crystal & symmetry & case & method & remark & result & experiment \\
\hline
M-YTaO4 & C2/c & - & HSE06@PBE & - & calculated band-gap energy 6.03 eV & optical gap 5.0 eV (single crystal, absorption edge from Tauc plots of polarized transmittance) \\
tetragonal WSi2 & I4/mmm & Ga substituting for Si, 1 in 18 & DFT-PBE & - & cell length a 3.230 Å; cell parameter along the c axis 7.908 Å; avg. dopant–NN distance (10 neighbors) 2.660 Å; ΔV_atom/V_atom 0.696 % & - \\
Sc2Ge2S5 & P-3m1, No. 164 & 2D sheet, 1L & DFT-HSE06 & - & calculated direct band gap 1.484 eV & - \\
YSc5In2N8 & R3m, No. 160 & Si-on-N substitution (SiN) (site 7 of 8), substituted fraction x = 1/24 & DFT-r2SCAN & - & cell length a 3.291 Å; cell parameter along the c axis 64.54 Å; avg. dopant–NN distance (6 neighbors) 2.585 Å; ΔV_atom/V_atom 3.955 % & - \\
FeGa3 & P42/mnm, No. 136 & neutral vacant Fe site (VFe), Ga-rich case, periodic cell with 32 atoms & RPBE & doubtful: it includes the strain energy of another functional's geometry & defect formation energy 1.04 eV & - \\
ordered Sn1.5Si1.5N4 & Pm, No. 6 & Al-on-Si substitution (AlSi) (site 1 of 3), substituted fraction x = 1/6 & mBJ & - & calculated max. energy gap near EF 1.699 eV; calculated occupied-unoccupied gap 0.000 eV & - \\
LaHg2 & P6/mmm & under -3% of biaxial strain in the (0001) plane & DFT-PBE & - & cell length a 4.933 Å; cell parameter along the c axis 3.782 Å & unstrained LaHg2 (C32, P6/mmm): a = 4.956, c = 3.637 Å \\
BiSbAsPO10 & P1, No. 1 & - & DFT-PBE & - & average distance between P and its 4 nearest neighbours 1.567 Å & - \\
β-tin Si & I41/amd, No. 141 & neutral vacancy (VSi), 32-atom supercell, elemental reference states & DFT-PBEsol & - & defect formation energy 1.11 eV & Si (Fd-3m): vacancy formation energy 3.6 eV (error 0.5 eV) \\
(11-20)-oriented NiCoO2 surface & R-3m, No. 166 & 4.2 Å thick layer & DFT-PBEsol & - & surface energy 1.53 J/m² & - \\
CrVP2 & Imm2, No. 44 & - & DFT (LDA) & - & cell volume per atom 12.1 A^3/atom & - \\
(1 1 1)-oriented Cu3Au-type Pd3Sn surface & - & 7.0 Å thick layer & DFT-PBE & - & surface energy 1.10 J/m² & - \\
AlAs & - & - & DFT-PBEsol & doubtful & cell length a 5.681 Å; mean nearest-neighbour (NN) spacing 2.460 Å & a = 5.62 Å (zincblende, 298 K) \\
BiSbSTe2 & Cm & - & DFT-PBEsol & - & shortest nearest-neighbor distance 2.694 Å & - \\
(1 0 0)-oriented HfCoNiSi2 surface & I-4m2, No. 119 & 3.7 Å thick layer & AM05 & doubtful: the cells may differ in a second way, such as a distortion that only some of them made, so their differences needn't come from the stated change & E_vac − EF 4.15 eV & - \\
CaFe2P2 & I4/mmm, No. 139 & - & vdW-DF & - & near-Fermi-level density of states (DOS, window half-width ≈ 0.2 eV) 0.407 states/eV per atom & - \\